1. TiHfCN [R3m]: revTPSS average DOS within approximately ±0.2 eV of the Fermi level 0.301 states/eV per atom, ⟨vF⟩ 6.662 10⁵ m/s
2. PbCaRu2O6 [I-42m]: PBE average DOS within approximately ±0.2 eV of the Fermi level 0.570 states/eV per atom, spin polarisation near the Fermi level -38.98 %, largest atomic spin magnetic moment 1.185 Bohr magnetons
3. orthorhombic barium orthosilicate [Pnma]: PBEsol longest O–neighbour distance in the first coordination sphere 1.657 angstrom
4. ScBN2 [Amm2]: MACE-MPA-0 (machine-learned potential) (remark: doubtful: it includes the strain energy of another functional's geometry) formation energy -0.8 eV atom⁻¹
5. HfTaNb2N4 [P3m1], P3m1 order with 20% unlike pairs: PBE calculated band gap Eg 0.0 eV
6. I-AuBr [I41/amd], +3.6% shear strain between [001] and [100]: LDA (VWN) calculated band gap Eg 1.6 eV
7. Sc2Se2Te, sheet: PBE (remark: doubtful) electron affinity (EA) 4.8 eV
8. tungsten [Im-3m]: AM05 average DOS within approximately ±0.2 eV of the Fermi level 0.461 states/eV per atom, ⟨vF⟩ 8.007 10⁵ m/s
9. Fe2PtPdNi8 [P2/m], +1% biaxial strain in the (001) plane: PBE longest Ni–neighbour distance in the first coordination sphere 2.708 angstrom, out-of-plane strain normal to (001) -0.793 %
10. ordered Zr1.5Hf1.5N4 [R-3m]: PET-OMat-S (machine-learned potential) wavenumber of the lowest-lying optical phonon at the Brillouin zone centre (negative if imaginary) 65.03 1/cm
11. Li4LaNbN4 [P2/m]: PBE directional harmonic mean hole mass ⟨1/mh*⟩⁻¹ 0.507 m0
12. Cd2Zn6S6TeSe [Pm], +3% biaxial strain in the (100) plane, other dimensions held: PBEsol directional harmonic mean hole mass ⟨1/mh*⟩⁻¹ 0.277 m0, ⟨σ∥⟩ (tension positive) 4.128 GPa
13. Sr2MgReO6 [Fm-3m]: WC average DOS within approximately ±0.2 eV of the Fermi level 0.390 states/eV per atom, spin polarisation near the Fermi level 61.37 %, largest atomic spin magnetic moment 0.487 Bohr magnetons
14. diamond cubic tin, at 3 GPa: CHGNet 0.3.0 (machine-learned potential) atomic volume 34 A^3/atom [lab value: Sn (Fd-3m) at ambient pressure: volume = 34.19 Å³/atom (diffraction)]
15. K2Na2OI2 [I4/mmm]: HSE06 calculated band gap Eg 2.7 eV
16. nickel metavanadate, two-dimensional (2D) nanosheet: PBEsol net spin moment 0.2 Bohr magnetons per atom
17. L12 MnPt3 [Pm-3m], at 12 GPa: LDA atomic volume 14 A^3/atom [lab value: MnPt3 (Pm-3m) at ambient pressure: volume = 14.83 Å³/atom (diffraction)]
18. CdMnTe2 [R3m]: PBE (remark: not the ground state) largest atomic spin magnetic moment 4.303 Bohr magnetons
19. lanthanum aluminum oxide [I4/mcm], +3% uniaxial strain along [001], other dimensions held: PET-MAD-S 1.6 (machine-learned potential) wavenumber of the lowest-lying optical phonon at the Brillouin zone centre (negative if imaginary) 24.59 1/cm
20. potassium hexachloroniobate(V) [P2_1]: optB88-vdW atomic volume 28 A^3/atom
21. Ru7Ag3 [P-6m2]: PBEsol average DOS within approximately ±0.2 eV of the Fermi level 0.685 states/eV per atom
22. In4AlP4As [Imm2]: PBEsol conduction-band effective mass 0.07 m0
23. CuAu-ordered Al0.5In0.5As [P-4m2], +1.6% uniaxial strain along [110], other dimensions held: PBEsol directional harmonic mean hole mass ⟨1/mh*⟩⁻¹ 0.093 m0, strain energy per atom 1.838 meV/atom, uniaxial stress (tension positive) 1.473 GPa
24. rock-salt silicon carbide [Fm-3m]: MACE-MPA-0 (machine-learned potential) (remark: doubtful: it includes the strain energy of another functional's geometry) formation energy 0.5 eV atom⁻¹ [lab value: SiC (phase not stated): formation enthalpy = -65.3 kJ/mol, or -0.338 eV/atom (298 K)]
25. rutile (titania), -2% biaxial strain in the (001) plane: PBEsol directional harmonic mean hole mass ⟨1/mh*⟩⁻¹ 1.917 m0, strain energy per atom 10.63 meV/atom, ⟨σ∥⟩ (tension positive) -7.889 GPa [lab value: unstrained TiO2 (anatase, I41/amd): hole mass = 0.8 m_e (298 K)]
26. ordered CdSe0.5Te0.5 [P3m1]: GW (G0W0@PBE) calculated minimum direct band gap 0.892 eV
27. Ni2SbAsO6 [Cmcm]: PBE+U net spin moment 0.0 Bohr magnetons per atom
28. MoCo2 [Fd-3m], on the lattice of TaCo2: PBE average distance from each atom to its closest neighbor 2.512 angstrom, average distance from the Mo site to its 16 nearest neighbors 2.817 angstrom
29. La2TaNbO8 [C2]: r2SCAN atomic volume 14 A^3/atom
30. Al4PSb2As [Pmm2], at 4 GPa: PBEsol lattice constant a 4.073 angstrom, lattice parameter b 8.154 angstrom, lattice constant c 5.760 angstrom, volumetric mass density 3.970 g/cm^3, average distance from each atom to its closest neighbor 2.443 angstrom, minimum distance from Al to its nearest neighbors 2.370 angstrom
31. hexagonal tungsten disulphide: optB88-vdW directional harmonic mean hole mass ⟨1/mh*⟩⁻¹ 0.690 m0 [lab value: WS2 (single layer, P63/mmc): hole mass = 0.39 m_e (monolayer, film, 300 K, parabolic fit of ARPES bands)]
32. titanium orthosilicate [F-43m]: GW (G0W0@PBE) calculated band gap Eg 6.9 eV